First-principles data

In the lab, unstrained MnAl (CsCl type, Pm-3m) shows a = 2.98 Å. In the lab, unstrained MnAl (τ (L1_0), P4/mmm) shows a density of 5.2 g/cm³. When MnAl [Pm-3m] (+2% biaxial strain in the (111) plane) is calculated with r²SCAN, the lattice constant a is 3.073 Å, the density is 4.689 g/cm³, the mean distance to the nearest neighbour is 2.619 Å, the shortest distance from Al to its first shell of neighbours is 2.619 Å, the longest distance from Al to its first shell of neighbours is 2.675 Å and the strain normal to the (111) plane is -0.414 %. As measured, PbBaO3 (perovskite, Pm-3m) has a density of 8.3 g/cm³. We ran r²SCAN on tetragonal perovskite PbBaO3 and found that its lattice constant a is 6.017 Å, its lattice constant c is 8.708 Å, its density is 8.271 g/cm³, its mean distance to the nearest neighbour is 2.290 Å, its shortest distance from Ba to its first shell of neighbours is 2.774 Å and its longest distance from Ba to its first shell of neighbours is 3.008 Å. Experiment gives AlCuO2 (R-3m) a = 2.858, c = 16.958 Å (delafossite) and a density of 5.104 g/cm³ (rhombohedral, X-ray). We ran r²SCAN on delafossite AlCuO2 [R-3m] and found that its lattice constant a is 2.843 Å, its lattice constant c is 16.97 Å, its density is 5.138 g/cm³, its mean distance to the nearest neighbour is 1.875 Å and its mean distance from Al to its 6 nearest neighbours is 1.903 Å. When PdPt [Pmmn] is calculated with r²SCAN, the lattice constant a is 2.768 Å, the lattice constant b is 3.926 Å, the lattice constant c is 5.563 Å, the density is 16.56 g/cm³ and the mean distance to the nearest neighbour is 2.768 Å. We ran r²SCAN on ZnN6 [C2] and found that its lattice constant a is 10.97 Å, its lattice constant b is 5.633 Å, its density is 2.516 g/cm³, its mean distance to the nearest neighbour is 1.279 Å, its β of the conventional cell is 117.4 ° and its shortest distance from N to its first shell of neighbours is 1.133 Å. We ran r2SCAN+D3(BJ) on CoAsO4 [C2/m] ((100) in-plane biaxial strain of -2.4%) and found that its lattice constant a is 10.29 Å, its lattice constant b is 2.756 Å, its lattice constant c is 4.723 Å, its density is 5.502 g/cm³, its mean distance to the nearest neighbour is 1.830 Å and its shortest distance from As to its first shell of neighbours is 1.790 Å. When SbN2F5 [Immm] is calculated with r2SCAN+D3(BJ), the lattice constant a is 4.055 Å, the lattice constant b is 7.541 Å, the lattice constant c is 8.761 Å, the density is 3.034 g/cm³ and the mean distance to the nearest neighbour is 1.685 Å. We ran r²SCAN on BiBaO2I [I4mm] and found that its lattice constant a is 4.136 Å, its lattice constant c is 14.47 Å, its density is 6.777 g/cm³ and its mean distance to the nearest neighbour is 2.611 Å. We ran HSE06 on ordered Si0.5Ge0.5 [P3m1] (at a pressure of 1.5 GPa) and found that its lattice constant a is 3.897 Å, its lattice constant c is 15.98 Å, its density is 3.980 g/cm³, its mean distance to the nearest neighbour is 2.388 Å, its shortest distance from Ge to its first shell of neighbours is 2.387 Å and its longest distance from Ge to its first shell of neighbours is 2.404 Å. When CaO3 [Aea2] is calculated with r²SCAN, the lattice constant a is 5.656 Å, the lattice constant b is 6.080 Å, the lattice constant c is 5.607 Å, the density is 3.034 g/cm³, the mean distance to the nearest neighbour is 1.676 Å and the mean distance from O to its nearest neighbour is 1.447 Å. We ran HSE06 on Rb4Li2BiSb [Amm2] (+1.5% uniaxial strain along [001]) and found that its lattice constant a is 6.520 Å, its lattice constant b is 11.16 Å, its lattice constant c is 8.986 Å, its density is 3.485 g/cm³, its mean distance to the nearest neighbour is 3.233 Å and its shortest distance from Sb to its first shell of neighbours is 2.693 Å. We ran r²SCAN on Al4P3Sb [R3m] (+1.2% uniaxial strain along [0001]) and found that its lattice constant a is 3.977 Å, its lattice constant c is 39.74 Å, its density is 2.952 g/cm³, its mean distance to the nearest neighbour is 2.412 Å, its shortest distance from Sb to its first shell of neighbours is 2.563 Å and its longest distance from Sb to its first shell of neighbours is 2.672 Å. We ran r²SCAN on SnSiGe2 [Pmm2] (-0.8% uniaxial strain along [100]) and found that its lattice constant a is 4.082 Å, its lattice constant b is 4.135 Å, its lattice constant c is 5.875 Å, its density is 4.891 g/cm³, its mean distance to the nearest neighbour is 2.487 Å and its shortest distance from Si to its first shell of neighbours is 2.442 Å. We ran r2SCAN+rVV10 on Sn2ZrS4Se2 [Cm] and found that its lattice constant a is 13.68 Å, its lattice constant b is 3.719 Å, its lattice constant c is 8.970 Å, its density is 4.646 g/cm³, its mean distance to the nearest neighbour is 2.579 Å and its β of the conventional cell is 105.5 °. We ran r²SCAN on Al3CoIr2Ti3 [P-62m] and found that its lattice constant a is 7.125 Å, its lattice constant c is 2.994 Å, its density is 8.426 g/cm³ and its mean distance to the nearest neighbour is 2.554 Å. We ran HSE06+D3 on Zr3SeS5 [R3] ((0001) in-plane biaxial strain of -1%) and found that its lattice constant a is 6.306 Å, its lattice constant c is 18.29 Å, its density is 4.058 g/cm³, its mean distance to the nearest neighbour is 2.560 Å, its shortest distance from S to its first shell of neighbours is 2.545 Å and its longest distance from S to its first shell of neighbours is 2.549 Å. When Cs2BrIF2 [I4mm] is calculated with HSE06, the lattice constant a is 4.367 Å, the lattice constant c is 21.48 Å, the density is 4.139 g/cm³, the mean distance to the nearest neighbour is 2.646 Å and the mean distance from I to its nearest neighbour is 2.330 Å. When ZnAl2SnAs4 [I-42m] is calculated with r²SCAN, the lattice constant a is 5.773 Å, the lattice constant c is 11.54 Å, the density is 4.645 g/cm³ and the mean distance to the nearest neighbour is 2.479 Å. In the lab, Cs2PdF6 (Fm-3m) shows a = 9.01 Å (cubic). We ran r²SCAN on Cs2PdF6 [Fm-3m] and found that its lattice constant a is 8.985 Å, its density is 4.452 g/cm³ and its mean distance to the nearest neighbour is 2.207 Å. Experiment gives SnCu2Te3 (Imm2) a = 4.274, b = 12.833 Å (powder XRD, on the paper's own axes). Experiment gives unstrained SnCu2Te3 (cubic, F-43m) a density of 6.23 g/cm³. When SnCu2Te3 [Imm2] ((010) in-plane biaxial strain of +2%) is calculated with r²SCAN, the lattice constant a is 4.450 Å, the lattice constant b is 12.81 Å, the lattice constant c is 6.203 Å, the density is 5.904 g/cm³, the mean distance to the nearest neighbour is 2.629 Å and the shortest distance from Cu to its first shell of neighbours is 2.593 Å. We ran r²SCAN on Ba3As2P4N8O6 [P-1] (+1.2% uniaxial strain along [001]) and found that its lattice constant a is 6.384 Å, its lattice constant b is 7.494 Å, its lattice constant c is 7.618 Å, its density is 4.674 g/cm³, its mean distance to the nearest neighbour is 1.755 Å and its shortest distance from Ba to its first shell of neighbours is 2.750 Å. Measurements on AsNS2F6 (C2/m) find a = 9.554, b = 6.597, c = 5.302 Å (single crystal, 293 K, single-crystal X-ray diffraction, on the paper's own axes) and a density of 2.66 g/cm³ (monoclinic, single crystal, 293 K, X-ray density, X-ray diffraction). We ran r2SCAN+D3(BJ) on AsNS2F6 [C2/m] and found that its lattice constant a is 9.390 Å, its lattice constant c is 5.202 Å, its density is 2.870 g/cm³, its mean distance to the nearest neighbour is 1.665 Å, its β of the conventional cell is 90.73 ° and its shortest distance from As to its first shell of neighbours is 1.736 Å. In the lab, CCl2F2 (Fdd2) shows a = 10.168, b = 14.964, c = 5.1 Å (1.5 K, powder neutron diffraction, on the paper's own axes). We ran r2SCAN+D3(BJ) on CCl2F2 [Fdd2] (at a pressure of 1.5 GPa) and found that its lattice constant a is 9.792 Å, its lattice constant b is 14.24 Å, its lattice constant c is 4.945 Å, its density is 2.329 g/cm³, its mean distance to the nearest neighbour is 1.503 Å and its shortest distance from F to its first shell of neighbours is 1.335 Å. When InZn3AgS5 [P1] is calculated with GGA-PBEsol, the lattice constant a is 6.386 Å, the lattice constant b is 6.733 Å, the lattice constant c is 10.30 Å, the density is 4.594 g/cm³ and the mean distance to the nearest neighbour is 2.344 Å. We ran r2SCAN+D3(BJ) on Sb4Se4TeS [P2/m] (-0.5% biaxial strain in the (001) plane) and found that its lattice constant a is 6.936 Å, its lattice constant b is 4.023 Å, its lattice constant c is 10.05 Å, its density is 5.840 g/cm³, its mean distance to the nearest neighbour is 2.808 Å and its shortest distance from Te to its first shell of neighbours is 3.039 Å. We ran r²SCAN on AlTa4Si [I422] and found that its lattice constant a is 6.252 Å, its lattice constant c is 5.069 Å, its density is 13.05 g/cm³ and its mean distance to the nearest neighbour is 2.624 Å. When ordered In0.5Al0.5P0.5Sb0.5 [Pmm2] (at a pressure of 0.5 GPa) is calculated with r²SCAN, the lattice constant a is 4.201 Å, the lattice constant b is 4.274 Å, the lattice constant c is 6.024 Å, the density is 4.522 g/cm³, the mean distance to the nearest neighbour is 2.523 Å and the shortest distance from Al to its first shell of neighbours is 2.436 Å. When AgLaSeTe [R-3m] is calculated with r²SCAN, the lattice constant a is 4.805 Å, the lattice constant c is 35.72 Å, the density is 6.325 g/cm³ and the mean distance to the nearest neighbour is 2.908 Å. When PdCs2H4 [P42/mnm] (uniaxial [001] strain of +2.4%) is calculated with r²SCAN, the lattice constant a is 6.162 Å, the lattice constant c is 9.137 Å, the density is 3.602 g/cm³, the mean distance to the nearest neighbour is 2.076 Å, the shortest distance from H to its first shell of neighbours is 1.648 Å and the longest distance from H to its first shell of neighbours is 1.650 Å. When Pb3Mg2S3Se2 [R-3m] is calculated with r²SCAN, the lattice constant a is 4.054 Å, the lattice constant c is 50.85 Å, the density is 6.363 g/cm³ and the mean distance to the nearest neighbour is 2.823 Å. When AgCu8 [I4/mmm] (+2.4% biaxial strain in the (001) plane) is calculated with r²SCAN, the lattice constant a is 2.708 Å, the lattice constant c is 29.99 Å, the density is 9.308 g/cm³, the mean distance to the nearest neighbour is 2.512 Å, the shortest distance from Ag to its first shell of neighbours is 2.708 Å and the longest distance from Ag to its first shell of neighbours is 2.724 Å. Measurements on CN (Pnnm) find a = 3.935 Å (single crystal, synchrotron single-crystal XRD, on the paper's own axes). We ran r²SCAN on CN [Pnnm] and found that its lattice constant a is 3.938 Å, its lattice constant b is 5.295 Å, its lattice constant c is 2.366 Å, its density is 3.502 g/cm³, its mean distance to the nearest neighbour is 1.428 Å and its shortest distance from N to its first shell of neighbours is 1.428 Å.